First-principles data

anatase TiO2 (space group I41/amd) / HSE06 / average volume per atom 11.3 A^3/atom [experiment: volume = 11.17 Å³/atom (diffraction)]
hexagonal La<sub>6</sub>OsTe<sub>2</sub> (space group P-62m) / r2SCAN+rVV10 / average volume per atom 30.5 A^3/atom
monoclinic MnFeB (space group C2/m) / r²SCAN / average volume per atom 9.4 A^3/atom
tetragonal Ni<sub>2</sub>CuAl (space group I4/mmm) / r²SCAN / average volume per atom 11.2 A^3/atom